DFT results

| Formula | Symmetry | Case | Functional | Remark | Result | measured |
|---|---|---|---|---|---|---|
| rhombohedral GeSi13 | No. 146 | neutral interstitial Cu atom, in the silicon-rich limit, using a cell of 28 atoms | DFT (r2SCAN) | - | formation energy E_f 1.72 eV | - |
| SrTaIr | P4/nmm | neutral Ir vacancy, 24-atom cell | DFT (LDA) | - | electronic DOS in a window of about ±0.4 eV centered on the Fermi energy 0.808 states/eV per atom | - |
| Y4Ga3Al | Pmm2 | neutral Ga vacancy (site 3 of 3), 32-atom cell, from the pure elements | DFT-PBEsol | - | formation energy E_f 2.37 eV | - |
| monoclinic Au7AgIn2Sn2 intermetallic | No. 12 | Bi substituting for Sn, site fraction 1/4 | SG4 | doubtful: it includes the strain energy of another functional's geometry | substitutional energy 0.33 eV | - |
| orthorhombic zirconium(IV) selenide | No. 29 | - | GFN1-xTB (tight binding) | - | computed widest band gap in the vicinity of the Fermi level 0.436 eV; computed HOMO-LUMO gap 0.436 eV | ZrSe2 (1T, P-3m1): band gap 1.2 eV |
| YLuO3 | R-3 | (0001) surface, 19.8 Å film | hybrid DFT (HSE06) | - | surface energy γ 1.50 J/m2 | - |
| RhSi2 | C2/m | Au substituting for Rh (site 2 of 2), 1 in 12 | hybrid DFT (HSE06) | - | substitutional energy 2.39 eV | - |
| orthorhombic AgCu9 intermetallic | No. 65 | neutral Cu-site vacancy (site 3 of 5), periodic cell with 50 atoms | hybrid DFT (HSE06) | - | electronic DOS in a window of about ±0.4 eV centered on the Fermi energy 0.203 states/eV per atom | - |
| Co6Hf2ZrSi6 | Fmmm | Ga substituting for Si (site 2 of 2), 1 in 18 | hybrid DFT (HSE06) | - | electronic DOS in a window of about ±0.4 eV centered on the Fermi energy 0.292 states/eV per atom | - |
| monoclinic Ga3P2As | No. 9 | - | MACE-MPA-0 (machine-learned potential) | - | average volume per atom 21.7 Å³ per atom | - |
| tetragonal BeZnGe2As4 | No. 82 | (100)-oriented surface, thickness t = 11.0 Å | DFT (r2SCAN) | - | computed band gap Eg 0.94 eV | - |
| rhombohedral GaAl3As2Sb2 | No. 160 | neutral Al-site vacancy (site 3 of 3), periodic cell with 32 atoms | DFT (r2SCAN) | - | mean outward relaxation of the nearest neighbours around the defect -0.232 Å; maximum displacement of a host atom from its unrelaxed position 0.242 Å | - |
| trigonal TaSn2Pt2Se10 (tantalum tin platinum selenide) | No. 164 | neutral Ta antisite on the Sn site, vs. pure elements, 45 atoms/cell | rev-vdW-DF2 | doubtful: it includes the strain energy of another functional's geometry | formation energy E_f -1.15 eV | - |
| rhombohedral Na2PbCdCl6 (sodium lead cadmium chloride) | No. 146 | Mg substituting for Na (site 1 of 2), site fraction 1/8 | r²SCAN+SOC | doubtful: it includes the strain energy of another functional's geometry | substitutional energy 1.11 eV | - |
| triclinic B2TeSeS2 | No. 2 | - | DFT (r2SCAN) | doubtful: it includes the strain energy of another functional's geometry | ΔE_mix vs. P-1 BSeS and P-1 BTeS -0.889 meV/atom | - |
| LiYW2O8 | P2/c | Hg substituting for Li, 1 in 4 | N12 | - | net magnetic moment of the simulation cell (spin only) 0.934 μ_B; largest local magnetic moment (spin contribution) 0.269 μ_B | - |